1. CaGaAsO (space group P6₃mc): MS-PBEl theoretical band gap 1.72 eV
2. AgInCl₃Br (space group P1): evGW0@r²SCAN theoretical band gap 5.15 eV
3. ZrSn₂N₄ (zirconium tin nitride) (space group R3m): DFT-HSE06 theoretical band gap 2.01 eV
4. stannite copper zinc germanium selenide (space group I4̄2m), uniaxial strain ∥ [100]: -2.4%: DFT-r2SCAN (remark: doubtful: the gap is so narrow that the bands may be crossed or inverted) theoretical band gap 0.07 eV [experiment: unstrained Cu2ZnGeSe4 (tetragonal): band gap = 1.63 eV]
5. Mo₃N (molybdenum nitride) (space group P6̄m2): WC theoretical band gap 0.00 eV
6. TiMo2Ru3 (space group P4/mmm): DFT-PBEsol theoretical band gap 0.00 eV
7. moissanite-6H (silicon carbide): PBEsol+D3(BJ) theoretical band gap 1.96 eV [experiment: band gap = 2.86 eV (α (mainly 6H), 298 K)]
8. chalcopyrite ZnGeP2 (space group I-42d), +3.6% biaxial strain in the (001) plane: GW (G₀W₀@r²SCAN) theoretical band gap 1.50 eV [experiment: unstrained ZnGeP2 (I-42d): band gap = 2.2 eV]
9. MgAgCuIn (space group F-43m): DFT-r2SCAN theoretical band gap 0.00 eV
10. Ir₃Rh intermetallic (space group Pm3̄m): LDA (VWN) theoretical band gap 0.00 eV
11. magnesium telluride (MgTe) (space group R3̄m), uniaxial strain ∥ [112̄0]: -1%: HSE06+D3 theoretical band gap 2.84 eV [experiment: unstrained MgTe (F-43m): band gap = 3.6 eV]
12. ordered Cs₁.₅K₀.₅PtH₂ (space group P4̄m2): DD-r²SCANH theoretical band gap 3.61 eV